First-principles data

According to DFT-PBEsol, PuIn<sub>3</sub> (Pm-3m) has a lattice parameter a of 4.568 Å, a density of 10.25 g/cc and an avg. NN distance r<sub>NN</sub> of 3.230 Å. Experimentally, it has a = 4.607 Å (partially ordered AuCu3 type) and a density of 9.9 g/cm³ (partially ordered AuCu3 type, X-ray).
According to DFT-PBEsol, PbCoS<sub>2</sub> (P4/nmm) (spin polarization neglected) has a lattice parameter a of 4.124 Å, a cell parameter along the c axis of 8.693 Å, a density of 7.420 g/cc and an avg. NN distance r<sub>NN</sub> of 2.400 Å.
At the HSE06+D3 level, C<sub>8</sub>H<sub>4</sub>N<sub>2</sub> (P2<sub>1</sub>/c) (external pressure of 3 GPa) shows a lattice parameter a of 3.605 Å, a unit-cell edge length b of 6.952 Å, a cell parameter along the c axis of 11.04 Å, a density of 1.569 g/cc, an avg. NN distance r<sub>NN</sub> of 1.145 Å and a smallest first-neighbour distance of hydrogen of 1.077 Å. In the lab, C8H4N2 (P21/c) shows a = 3.868, b = 7.08, c = 12.127 Å (single crystal, 293 K, single-crystal diffraction, on the paper's own axes).
According to r2SCAN+D3(BJ), Hf2PtSe6 (R-3) has a lattice parameter a of 6.342 Å, a cell parameter along the c axis of 18.72 Å, a density of 7.838 g/cc and an avg. NN distance r<sub>NN</sub> of 2.577 Å.
According to DFT-PBEsol, Heusler MnCo<sub>2</sub>Ge has a lattice parameter a of 5.653 Å, a density of 9.025 g/cc, an avg. NN distance r<sub>NN</sub> of 2.448 Å, a smallest first-neighbour distance of germanium of 2.448 Å and a maximum distance from Ge to its first-shell neighbors of 2.448 Å. Experiment gives it a = 5.743 Å (L21, 298 K).
At the DFT-r2SCAN level, PbGe3 (P-4m2) (-1% biaxial strain in the (110) plane) shows a lattice parameter a of 4.222 Å, a cell parameter along the c axis of 6.014 Å, a density of 6.587 g/cc, an avg. NN distance r<sub>NN</sub> of 2.551 Å, a smallest first-neighbour distance of germanium of 2.507 Å and a maximum distance from Ge to its first-shell neighbors of 2.682 Å.
According to DFT-HSE06, wurtz-stannite CZSiS (uniaxially strained by +1.5% along [001]) has a lattice parameter a of 7.319 Å, a unit-cell edge length b of 6.445 Å, a cell parameter along the c axis of 6.244 Å, a density of 3.933 g/cc, an avg. NN distance r<sub>NN</sub> of 2.208 Å and a smallest first-neighbour distance of zinc of 2.336 Å. Experiment gives Cu2ZnSiS4 (Pmn21) a = 7.437, b = 6.4, c = 6.139 Å (296 K, diffraction, on the paper's own axes). Experiment gives unstrained Cu2ZnSiS4 (orthorhombic, Pmn21) a density of 3.964 g/cm³ (calculated from X-ray cell).
At the rVV10 level, C<sub>6</sub>H<sub>6</sub>F<sub>8</sub>O<sub>6</sub> (C2/c) shows a lattice parameter a of 21.35 Å, a unit-cell edge length b of 5.032 Å, a cell parameter along the c axis of 10.74 Å, a density of 2.038 g/cc, an avg. NN distance r<sub>NN</sub> of 1.242 Å and a cell angle beta (conventional cell) of 112.9 °. In experiments on C6H6F8O6 (C2/c), a = 21.793, b = 5.254, c = 10.807 Å (single crystal, 293 K, single-crystal diffraction, on the paper's own axes).
At the DFT-r2SCAN level, SnZnGe2O6 (R3) (R3 order with 58% unlike pairs) shows a lattice parameter a of 5.323 Å, a cell parameter along the c axis of 13.57 Å, a density of 6.365 g/cc and an avg. NN distance r<sub>NN</sub> of 1.962 Å.
According to DFT-r2SCAN, Li<sub>7</sub>Mg<sub>5</sub>Ni<sub>4</sub>Ag<sub>2</sub> (Cm) (+1% isotropic strain within the (001) plane) has a lattice parameter a of 18.03 Å, a unit-cell edge length b of 4.454 Å, a cell parameter along the c axis of 7.492 Å, a density of 3.750 g/cc, an avg. NN distance r<sub>NN</sub> of 2.607 Å and a smallest first-neighbour distance of nickel of 2.539 Å.
At the DFT-r2SCAN level, L12 TiIr<sub>3</sub> (Pm-3m) (external pressure of 8 GPa) shows a lattice parameter a of 3.821 Å, a density of 18.60 g/cc, an avg. NN distance r<sub>NN</sub> of 2.702 Å, a smallest first-neighbour distance of iridium of 2.702 Å, a maximum distance from Ir to its first-shell neighbors of 2.702 Å and a ΔV/V<sub>0</sub> of -2.346 %. Experimentally, TiIr3 (Pm-3m) at ambient pressure has a = 3.858 Å (diffraction).
At the DFT-PBEsol level, EuAu (Cmcm) (-1.6% isotropic strain within the (001) plane) shows a lattice parameter a of 3.956 Å, a unit-cell edge length b of 10.92 Å, a cell parameter along the c axis of 4.683 Å, a density of 11.46 g/cc, an avg. NN distance r<sub>NN</sub> of 2.997 Å and a smallest first-neighbour distance of gold of 2.941 Å.
At the r2SCAN+D3(BJ) level, Hf<sub>4</sub>Ta<sub>4</sub>TeSe<sub>3</sub> (I4mm) shows a lattice parameter a of 4.962 Å, a cell parameter along the c axis of 20.14 Å, a density of 12.07 g/cc and an avg. NN distance r<sub>NN</sub> of 2.758 Å.
According to DFT-r2SCAN, Pb<sub>4</sub>SnSe<sub>5</sub> (R-3m) has a lattice parameter a of 4.347 Å, a cell parameter along the c axis of 53.27 Å, a density of 7.671 g/cc and an avg. NN distance r<sub>NN</sub> of 3.067 Å.
According to r2SCAN+D3(BJ), MgCu2F12 (P-4m2) (at 0.5 GPa) has a lattice parameter a of 5.565 Å, a cell parameter along the c axis of 6.037 Å, a density of 3.369 g/cc, an avg. NN distance r<sub>NN</sub> of 1.807 Å, a smallest first-neighbour distance of copper of 1.739 Å and a maximum distance from Cu to its first-shell neighbors of 1.790 Å.
According to DFT-PBEsol, Fe<sub>3</sub>CoNi<sub>8</sub> (Cmmm) (+1.5% isotropic strain within the (001) plane) has a lattice parameter a of 4.987 Å, a unit-cell edge length b of 14.95 Å, a cell parameter along the c axis of 3.453 Å, a density of 8.979 g/cc, an avg. NN distance r<sub>NN</sub> of 2.462 Å and a smallest first-neighbour distance of iron of 2.460 Å.
At the DFT-r2SCAN level, Pt<sub>2</sub>Au<sub>3</sub> (R-3m) (external pressure of 8 GPa) shows a lattice parameter a of 2.812 Å, a cell parameter along the c axis of 34.99 Å, a density of 20.41 g/cc, an avg. NN distance r<sub>NN</sub> of 2.812 Å, a smallest first-neighbour distance of gold of 2.812 Å and a maximum distance from Au to its first-shell neighbors of 2.880 Å.
According to DFT-r2SCAN, GeBi2S2Te2 (Imm2) (at 4 GPa) has a lattice parameter a of 5.626 Å, a unit-cell edge length b of 5.993 Å, a cell parameter along the c axis of 11.53 Å, a density of 6.918 g/cc, an avg. NN distance r<sub>NN</sub> of 2.646 Å and a smallest first-neighbour distance of tellurium of 2.840 Å.
According to DFT-HSE06, Sr<sub>2</sub>YBiO<sub>2</sub>Te<sub>3</sub> (Cm) (-2.4% isotropic strain within the (001) plane) has a lattice parameter a of 13.98 Å, a unit-cell edge length b of 4.178 Å, a cell parameter along the c axis of 9.698 Å, a density of 6.062 g/cc, an avg. NN distance r<sub>NN</sub> of 2.483 Å and a smallest first-neighbour distance of yttrium of 2.028 Å.
At the DFT-HSE06 level, Rb<sub>2</sub>CaSe<sub>2</sub>O<sub>8</sub> (R-3m) (-2.25% isotropic strain within the (0001) plane) shows a lattice parameter a of 5.612 Å, a cell parameter along the c axis of 22.16 Å, a density of 4.096 g/cc, an avg. NN distance r<sub>NN</sub> of 1.867 Å, a smallest first-neighbour distance of calcium of 2.509 Å and a maximum distance from Ca to its first-shell neighbors of 2.509 Å.
According to DFT-r2SCAN, ordered GaSb<sub>0.25</sub>As<sub>0.75</sub> (Cm) (uniaxially strained by +1.5% along [001]) has a lattice parameter a of 15.22 Å, a unit-cell edge length b of 4.065 Å, a cell parameter along the c axis of 7.165 Å, a density of 5.311 g/cc, an avg. NN distance r<sub>NN</sub> of 2.486 Å and a smallest first-neighbour distance of gallium of 2.458 Å.
According to DFT-r2SCAN, AuSbSe (C2/m) has a lattice parameter a of 11.79 Å, a unit-cell edge length b of 4.018 Å, a cell parameter along the c axis of 6.764 Å, a density of 8.498 g/cc, an avg. NN distance r<sub>NN</sub> of 2.614 Å and a cell angle beta (conventional cell) of 104.1 °.
According to rVV10, Zr2S3Se (Fmm2) (at 12 GPa) has a lattice parameter a of 6.043 Å, a unit-cell edge length b of 8.910 Å, a cell parameter along the c axis of 7.860 Å, a density of 5.613 g/cc, an avg. NN distance r<sub>NN</sub> of 2.511 Å and a smallest first-neighbour distance of selenium of 2.364 Å.
According to DFT-r2SCAN, HfSc<sub>2</sub>PdCu<sub>2</sub>Zn<sub>3</sub> (Amm2) (+0.75% isotropic strain within the (001) plane) has a lattice parameter a of 3.426 Å, a unit-cell edge length b of 12.32 Å, a cell parameter along the c axis of 6.998 Å, a density of 7.847 g/cc, an avg. NN distance r<sub>NN</sub> of 2.619 Å and a smallest first-neighbour distance of scandium of 2.762 Å.